First-principles data

- tetragonal Au₅Cu₃ [P4/mmm, no. 123], (110) face, 10.0 Å film: PBEsol calculated bandgap energy 0.00 eV
- Ba2UCuO6 [I4/m], (100) surface, 5.7 Å film: HISS calculated bandgap energy 3.66 eV
- monoclinic FePdSb₄ [P2₁/c, no. 14], (010) face, 6.4 Å film: PBEsol calculated bandgap energy 0.00 eV
- cubic BaPo [Fm3̄m, no. 225], (110) face, 10.0 Å film: r²SCAN+D4+SOC calculated bandgap energy 1.35 eV
- monoclinic HfNi₂Si₆TiZr₂ [Cm, no. 8]: PBEsol calculated bandgap energy 0.00 eV
- La6RhCo2 [P-31m], (11-20) surface, 10.4 Å film: HISS calculated bandgap energy 0.00 eV
- monoclinic Sb₂SeTe₂ [P2/m, no. 10]: HSE06+D3(BJ) calculated bandgap energy 0.22 eV; vs measured: Sb2SeTe2 (alloy, R-3m): band gap = 0.38 eV (4.2 K, infrared transmission)
- monoclinic Pb₅S₆Sn [C2/m, no. 12], (010) face, 18.7 Å film: HSE06 calculated bandgap energy 0.40 eV
- Mg2SeI2 [R-3m], sheet, 2 layers: HSE06+D3 calculated bandgap energy 3.51 eV
- rhombohedral C₂F₆MgO₆S₂ [R3̄, no. 148]: LAK calculated bandgap energy 7.63 eV
- Mg4AgIn5, (110) film, about 9 Å thick, with Sn for the outermost In: HSE06 calculated bandgap energy 0.00 eV
- AlIn2N2Sb [Cm]: HSE06 calculated bandgap energy 0.00 eV
- orthorhombic Hf₄SSeZr₂ [Amm2, no. 38]: PBEsol calculated bandgap energy 0.00 eV
- monoclinic Gd₂Ge₂O₇ [C2/m, no. 12], (110) face, 5.5 Å film: r²SCAN calculated bandgap energy 3.84 eV
- rhombohedral Sc₂Se₃ [R3̄m, no. 166], isolated sheet, 3 layers: rVV10 calculated bandgap energy 1.28 eV; vs measured: bulk Sc2Se3 (Fddd): band gap = 2.13 eV
- hexagonal C₂GaGeTa₄ [P6̄m2, no. 187]: r²SCAN calculated bandgap energy 0.00 eV
- trigonal BiCdCl₆K [P312, no. 149]: vdW-DF3-opt1 calculated bandgap energy 3.88 eV
- monoclinic Ag₃CuHg₂Se₄Si₂Te₄ [C2, no. 5]: HSE06 calculated bandgap energy 1.22 eV
- tetragonal AgCuGa₄ [P4/mmm, no. 123]: EV93 calculated bandgap energy 0.00 eV
- trigonal F₆LiPdRb [P312, no. 149]: HSE12s calculated bandgap energy 5.33 eV
- Gd2S3-type O₃Y₂: HSEsol calculated bandgap energy 4.24 eV; vs measured: O3Y2 (Ia-3): band gap = 5.6 eV (approximate)
- NbMn4P2 [P42/mnm], (001) surface, 7.2 Å film: r²SCAN calculated bandgap energy 0.00 eV
- K2AuCoO4 [Amm2], (010) surface, 6.6 Å film: HISS calculated bandgap energy 3.60 eV
- AcCuF6 [R-3m]: r²SCAN calculated bandgap energy 1.55 eV
- Rb2CdZn2O4 [C2/m], (110) surface, 13.1 Å film: r²SCAN (remark: doubtful: the cells may differ in a second way, such as a distortion that only some of them made, so their differences needn't come from the stated change) calculated bandgap energy 2.08 eV
- orthorhombic Hg₂S₃Zn [Cmc2₁, no. 36], (010) face, 7.0 Å film: HSE06 calculated bandgap energy 2.03 eV
- MnRhNiGa [F-43m], (110) surface, 8.3 Å film: r²SCAN+rVV10 calculated bandgap energy 0.00 eV
- Ni5SiSe2 [I4/mmm], sheet, 2 layers: rVV10 calculated bandgap energy 0.00 eV
- orthorhombic AuCaSr₂ [Pnma, no. 62]: r²SCAN calculated bandgap energy 0.00 eV
- triclinic As₆B₄Ga₃InSb₂ [P1, no. 1]: PBEsol calculated bandgap energy 0.00 eV
- rhombohedral NbS₈W₃ [R3̄m, no. 166]: r²SCAN+D3(BJ) calculated bandgap energy 0.00 eV
- FeCoPt [I4mm], (110) surface, 5.7 Å film: HSE06 calculated bandgap energy 0.00 eV